Calculated properties

WC predicts that RbPbRhF6 [F-43m] has a calculated smallest valence-to-conduction band gap at the same k-point of 1.777 eV. Measurements on PbSe0.5Te0.5 (alloy, Fm-3m) find a band gap of 0.3 eV (300 K, optical gap). vdW-DF3-opt1 predicts that orthorhombic ordered PbSe<sub>0.5</sub>Te<sub>0.5</sub> [Pmn2<sub>1</sub>] has a calculated smallest valence-to-conduction band gap at the same k-point of 0.405 eV. GW (G0W0 from HSE06) predicts that orthorhombic ScNbF<sub>8</sub> [Amm2] has a calculated smallest valence-to-conduction band gap at the same k-point of 8.527 eV. HSE06+D3(BJ) gives triclinic ordered HfPtS<sub>3</sub>Te<sub>0.5</sub>Se<sub>0.5</sub> [P1] a calculated smallest valence-to-conduction band gap at the same k-point of 1.317 eV and a harmonic average of the effective mass of holes over crystal directions of 0.611 m_e. DFT (LDA) predicts that K2MgCl2I2 [I4/mmm] has a calculated smallest valence-to-conduction band gap at the same k-point of 3.654 eV. PBEsol+D3 predicts that orthorhombic ordered SrSe<sub>0.25</sub>Te<sub>0.75</sub> [Cmmm] (+2.4% uniaxial strain along [100]) has a calculated smallest valence-to-conduction band gap at the same k-point of 1.619 eV. hybrid DFT (HSE06) predicts that Ga2ScAlO6 [C2/m] has a calculated smallest valence-to-conduction band gap at the same k-point of 3.610 eV and a harmonic average of the effective mass of holes over crystal directions of 1.200 m_e. DFT (LDA) predicts that CH4N2Se [P21212] (at 1 GPa) has a calculated smallest valence-to-conduction band gap at the same k-point of 2.861 eV. hybrid DFT (HSE06) gives Mg2Cd3S3Se2 [Imm2] (-1% uniaxial strain along [001]) a calculated smallest valence-to-conduction band gap at the same k-point of 2.389 eV, an E<sub>strained</sub> − E<sub>unstrained</sub> of 0.174 meV/atom and an applied uniaxial stress (σ > 0 for tension) of -0.272 GPa. hybrid DFT (HSE06) predicts that orthorhombic Cu<sub>2</sub>SiS<sub>2</sub>Te [Imm2] (on the lattice of Cu2GeS2Te) has a calculated smallest valence-to-conduction band gap at the same k-point of 1.810 eV. rVV10 gives monoclinic CO<sub>2</sub> [C2/c] (at 6 GPa) a calculated smallest valence-to-conduction band gap at the same k-point of 6.666 eV. In experiments on unstrained CdTe (F-43m), the hole mass is 0.72 m_e. In experiments on unstrained CdTe (cubic, F-43m), the band gap is 1.45 eV. hybrid DFT (HSE06) gives CdTe [P42/mnm] (+3.38% shear strain between [001] and [110]) a calculated smallest valence-to-conduction band gap at the same k-point of 1.593 eV, a harmonic average of the effective mass of holes over crystal directions of 0.306 m_e, an E<sub>strained</sub> − E<sub>unstrained</sub> of 1.464 meV/atom and a stress in shear of 0.372 GPa. AM05 gives orthorhombic Cs<sub>2</sub>Cu<sub>2</sub>SnTe<sub>4</sub> [C222] (remark: doubtful: the gap is so narrow that the bands may be crossed or inverted) a calculated smallest valence-to-conduction band gap at the same k-point of 0.025 eV. hybrid DFT (HSE06) gives Ga2PSb [Pmc21] a calculated smallest valence-to-conduction band gap at the same k-point of 0.862 eV. DFT (r2SCAN) predicts that tetragonal KBe<sub>4</sub>As<sub>3</sub> [P4/mmm] has a calculated smallest valence-to-conduction band gap at the same k-point of 1.253 eV. BLYP predicts that Ti2RuNiBi2 [I-42d] (+1.6% biaxial strain in the (001) plane, other dimensions held) has a calculated smallest valence-to-conduction band gap at the same k-point of 0.585 eV. N12 predicts that C2N2Se4 [P21/c] has a calculated smallest valence-to-conduction band gap at the same k-point of 1.841 eV. HSEsol gives monoclinic Ta<sub>2</sub>PdS<sub>6</sub> [C2/m] (+3% biaxial strain in the (100) plane) a calculated smallest valence-to-conduction band gap at the same k-point of 1.062 eV. hybrid DFT (HSE06) gives monoclinic Y<sub>2</sub>ZnPtO<sub>6</sub> [C2/m] a calculated smallest valence-to-conduction band gap at the same k-point of 3.608 eV and a harmonic average of the effective mass of holes over crystal directions of 1.592 m_e. hybrid DFT (HSE06) predicts that Ba5N2SeS [Cm] (on the lattice of Sr5N2SeS) has a calculated smallest valence-to-conduction band gap at the same k-point of 1.678 eV and a harmonic average of the effective mass of holes over crystal directions of 1.164 m_e. DFT (r2SCAN) predicts that ScHfTaO6 [P-31c] has a calculated smallest valence-to-conduction band gap at the same k-point of 4.262 eV. B1WC gives YOBr [P4/nmm] a calculated smallest valence-to-conduction band gap at the same k-point of 5.709 eV. hybrid DFT (HSE06) gives monoclinic ordered Mg<sub>0.5</sub>Zn<sub>0.375</sub>Cd<sub>0.125</sub>Se [C2] (+1.5% uniaxial strain along [001]) a calculated smallest valence-to-conduction band gap at the same k-point of 2.799 eV, a harmonic average of the effective mass of holes over crystal directions of 0.442 m_e, an E<sub>strained</sub> − E<sub>unstrained</sub> of 1.117 meV/atom and an applied uniaxial stress (σ > 0 for tension) of 0.840 GPa. hybrid DFT (HSE06) gives K2Al3 [I4/mmm] a calculated smallest valence-to-conduction band gap at the same k-point of 0.866 eV.